First-principles data

With PET-OMat-S (machine-learned potential), we obtain for cubic CoCu (Pm-3m, No. 221) a volume of 11.3 A^3/atom.

With HSE06 hybrid DFT, we obtain for monoclinic HfSi<sub>2</sub>N<sub>4</sub> (Cc, No. 9) a theoretical minimum vertical band gap of 3.162 eV.

With PET-OMat-S (machine-learned potential), we obtain for MgAl<sub>2</sub>O<sub>4</sub> spinel (Fd-3m, No. 227) ((001) in-plane biaxial strain of -1.5%, no out-of-plane cell relaxation) a strain-induced change in total energy of 5.714 meV per atom and an average in-plane normal stress (+ tensile, − compressive) of -6.458 GPa.

Calculations on trigonal Cd<sub>3</sub>Mg<sub>3</sub>SSe<sub>5</sub> (P3m1, No. 156) with HSEsol yield a theoretical minimum vertical band gap of 1.925 eV.

With DFT (PBE), we obtain for a two-dimensional structure of BiSb<sub>5</sub>Se<sub>3</sub>Te<sub>6</sub> an ionization potential of 4.97 eV.

With DFT (PBEsol), we obtain for tetragonal CoPt<sub>3</sub>Ge<sub>2</sub>Si<sub>2</sub> (P4mm, No. 99) a volume of 14.2 A^3/atom.

Calculations on tetragonal ordered Mg<sub>0.5</sub>Zn<sub>0.5</sub>O (P-4m2, No. 115) (biaxially strained by +1.5% in the (001) plane) with DFT (PBE) yield a static k value of 7.8.

Calculations on triclinic Zn<sub>4</sub>SiGe<sub>3</sub>N<sub>8</sub> (P1, No. 1) with PBE0@PBE yield a theoretical VBM–CBM gap of 4.12 eV.

With DFT (PBEsol), we obtain for orthorhombic Y<sub>2</sub>FeCo<sub>3</sub>B<sub>4</sub> (C222, No. 21) a maximum first-shell bond length around boron of 1.994 Å.

With PET-MAD-S 1.6 (machine-learned potential), we obtain for Nb6BiSb (Pm-3) a ΔH<sub>f</sub> of -0.20 eV per atom.

With DFT (PBEsol), we obtain for Pb5STe4 (I4/mmm) (+2% biaxial strain in the (001) plane, other dimensions held) (remark: doubtful) a reciprocal of the direction-averaged inverse hole effective mass of 0.125 m₀.

Calculations on trigonal MgCdZn<sub>2</sub>Te<sub>4</sub> (P3m1, No. 156) with DFT (PBE) yield a theoretical VBM–CBM gap of 0.82 eV.

With optB88-vdW, we obtain for monoclinic HfPtS<sub>4</sub> (P2/m, No. 10) a m<sub>e</sub>* of 0.43 m₀.

With DFT-LDA, we obtain for cubic RhAl<sub>3</sub> (Pm-3m, No. 221) a DOS near E<sub>F</sub> (about ±0.2 eV) of 0.303 states/eV per atom, a ⟨v<sub>F</sub>⟩ of 6.334 10⁵ m/s, an arithmetic mean of the Voigt and Reuss shear moduli of 53.43 GPa, a VRH Young's modulus of 143.8 GPa, a C<sub>11</sub> of 226.3 GPa and a C<sub>12</sub> of 119.1 GPa.

With PET-OMat-S (machine-learned potential), we obtain for tetragonal ordered Hf<sub>0.8</sub>Zr<sub>0.2</sub>C (I4/mmm, No. 139) (biaxially strained by +0.75% in the (001) plane) a volume of 12.8 A^3/atom.

With GFN1-xTB (tight binding), we obtain for 6H-SiC (P6<sub>3</sub>mc, No. 186) (biaxially strained by +2% in the (0001) plane) a m<sub>e</sub>* of 0.62 m₀. When unstrained SiC (6H, P63mc) is measured, the electron mass is 0.61 m_e.

Calculations on tetragonal Au2TiMoO6 (#123) with DFT (PBE) yield an arithmetic mean of the Voigt and Reuss shear moduli of 47.89 GPa, a VRH Young's modulus of 132.0 GPa, a C<sub>11</sub> of 310.0 GPa, a C<sub>12</sub> of 126.2 GPa, a C<sub>13</sub> of 121.0 GPa and a C<sub>33</sub> of 267.1 GPa.

Calculations on CdAlGaS4 (I-4) with DFT (PBE) yield a reciprocal of the direction-averaged inverse hole effective mass of 0.523 m₀.

With DFT-LDA, we obtain for tetragonal HfZn<sub>2</sub>Ge (P4/mmm, No. 123) a volume of 15.4 A^3/atom.

Calculations on monoclinic Ta<sub>6</sub>O (C2/m, No. 12) (biaxially strained by -3% in the (001) plane) with DFT (PBEsol) yield a maximum first-shell bond length around tantalum of 2.216 Å and a relative change in the (001) interplanar spacing of 3.148 %.

Calculations on Si5Ge3 (P-43m) (-1.5% uniaxial strain along [110]) with DFT (PBEsol) yield a theoretical VBM–CBM gap of 0.23 eV.

Calculations on trigonal Si<sub>7</sub>C (P3m1, No. 156) (uniaxial [11-20] strain of -1.6%) with r2SCAN meta-GGA (remark: doubtful: it includes the strain energy of another functional's geometry) yield a strain-induced change in total energy of 1.083 meV per atom.

With DFT (PBE), we obtain for monoclinic CoPd<sub>2</sub>Au<sub>2</sub>Cu (Pm, No. 6) a unit-cell parameter a of 4.917 Å, a lattice constant b of 2.795 Å, a c of 6.625 Å, a density of 13.30 g/cc, an average nearest-neighbour interatomic distance of 2.627 Å and a lattice parameter β (conventional cell) of 90.50 °.

With DFT-LDA, we obtain for hexagonal KSrCO<sub>3</sub>F (P-6m2, No. 187) (uniaxially strained by +4.5% along [0001], zero transverse strain) (remark: doubtful) a reciprocal of the direction-averaged inverse hole effective mass of 1.605 m₀.

Calculations on tetragonal NaAlSi (P4/nmm, No. 129) (uniaxial [001] strain of +1.5%) with r2SCAN meta-GGA yield a volume of 20.9 A^3/atom. In experiments on unstrained NaAlSi (P4/nmm), the volume is 21.03 Å³/atom (diffraction).

Calculations on triclinic ordered PtSe<sub>0.5</sub>Te<sub>1.5</sub> (P-1, No. 2) with WC yield a theoretical VBM–CBM gap of 0.00 eV.

Calculations on Ge2SbInTe5 (P3m1) with HSE06 hybrid DFT yield a theoretical VBM–CBM gap of 0.00 eV.

With PET-OMAD-S (machine-learned potential), we obtain for tetragonal MgSr<sub>2</sub>TeO<sub>6</sub> (P4/mmm, No. 123) (ordering with P4/mmm symmetry, 67% of pairs unlike) a relative energy E<sub>rel</sub> (reference: Fm-3m ordering) of 130.9 meV per atom.

With DFT (PBE), we obtain for tetragonal MgHgZn<sub>2</sub>Te<sub>4</sub> (P-4m2, No. 115) (uniaxial [100] strain of -1.5%) a c of 12.94 Å, a density of 5.573 g/cc, an average nearest-neighbour interatomic distance of 2.723 Å, a shortest Zn–neighbor distance in the first coordination shell of 2.681 Å, a maximum first-shell bond length around zinc of 2.702 Å and an average transverse strain of 0.439 %.

Calculations on ZnPdO2 (Pmna) (+1% biaxial strain in the (010) plane) with MACE-MPA-0 (machine-learned potential) yield a strain-induced change in total energy of 1.186 meV per atom and an average in-plane normal stress (+ tensile, − compressive) of 1.512 GPa.

Calculations on Al3As2Sb (Imm2) (+0.8% uniaxial strain along [100]) with PET-MAD-S 1.6+D3(BJ) (machine-learned potential) yield a lowest Γ-point phonon frequency excluding acoustic modes (imaginary reported as negative) of 77.21 cm^-1.

With DFT (PBEsol), we obtain for rhombohedral ZrTaC<sub>2</sub> (R-3m, No. 166) (uniaxial [0001] strain of -2%) a volume of 11.6 A^3/atom.